Calculated properties

Experimentally, BaSi2 (Pnma) has a bulk modulus of 27.9 GPa. Within r2SCAN+rVV10, BaSi2 [#141] is found to have a bulk modulus K of 51 GPa.
Within DFT-r2SCAN, Cd3Te16Tl8Zn9 [#1] is found to have a bulk modulus K of 31 GPa.
Within DFT-r2SCAN, B12Li5Si2 [#2] is found to have a bulk modulus K of 102 GPa.
In experiments on MgO4W (P2/c), the bulk modulus is 160 GPa (wolframite, powder, high-pressure x-ray diffraction). Within DFT-r2SCAN, huanzalaite (MgO4W) is found to have a bulk modulus K of 150 GPa.
Within DFT-r2SCAN, Ag2BiLi3NaSb [#115] is found to have a bulk modulus K of 46 GPa.
CrO8Ti2V2 [#1] was studied in r2SCAN+U, where its bulk modulus K equals 212 GPa.
FeGa [#123] was studied in DFT-r2SCAN, where its bulk modulus K equals 142 GPa.
Within DFT-PBEsol, P2SV3 [#194] is found to have a bulk modulus K of 190 GPa.
Within DFT-r2SCAN, BaHfSe3 [#14] is found to have a bulk modulus K of 32 GPa.
Within DFT-r2SCAN, SSiY [#156] is found to have a bulk modulus K of 98 GPa.
Cd2MgSb6 [#98] was studied in r2SCAN+rVV10, where its bulk modulus K equals 35 GPa.
FeNi8 [#12] was studied in DFT-r2SCAN, where its bulk modulus K equals 216 GPa.
Within r2SCAN+U, O4RhV [#63] is found to have a bulk modulus K of 107 GPa.
CaAgBi [P63mc] was studied in r2SCAN+rVV10, where its bulk modulus K equals 53 GPa.
KMoO5Sb [#14] was studied in r2SCAN+rVV10, where its bulk modulus K equals 31 GPa.
Within DFT-r2SCAN, LiTiAl6 [Fm-3m] is found to have a bulk modulus K of 95 GPa.
HgInSbTe [#24] was studied in DFT-r2SCAN, where its bulk modulus K equals 37 GPa.
Within DFT-r2SCAN, Ba4Nb2O9 [P321] is found to have a bulk modulus K of 80 GPa.
Within DFT-r2SCAN, ScTiN2 [P63/mmc] is found to have a bulk modulus K of 244 GPa.
Within DFT-r2SCAN, La2NiS2Se2 [#139] is found to have a bulk modulus K of 78 GPa.
Within DFT-r2SCAN, CoNi3P8 [R-3] is found to have a bulk modulus K of 158 GPa.
Within DFT-r2SCAN, CNTaTi [#123] is found to have a bulk modulus K of 317 GPa.
Cs6O7Ti2 [#14] was studied in DFT-r2SCAN, where its bulk modulus K equals 33 GPa.
Br3Sc [#167] was studied in DFT-r2SCAN, where its bulk modulus K equals 24 GPa.
Within r2SCAN+D4, SeTeZr [#156] is found to have a bulk modulus K of 27 GPa.
NdTeSe [P4/nmm] was studied in r2SCAN+rVV10, where its bulk modulus K equals 69 GPa.
LiCu2O3 [C2/m] was studied in DFT-r2SCAN, where its bulk modulus K equals 121 GPa.
In experiments on MnSi (P213), the bulk modulus is 164 GPa. MnSi [P4/mmm] was studied in DFT-r2SCAN, where its bulk modulus K equals 131 GPa.
Bi3NaSn [#11] was studied in DFT-r2SCAN, where its bulk modulus K equals 22 GPa.
Li2CoSi3 [P63/mmc] was studied in DFT-r2SCAN, where its bulk modulus K equals 106 GPa.
Within DFT-r2SCAN, Br8I6Zr7 [#146] is found to have a bulk modulus K of 20 GPa.
Within DFT-r2SCAN, ScGa2RhO6 [R-3m] is found to have a bulk modulus K of 215 GPa.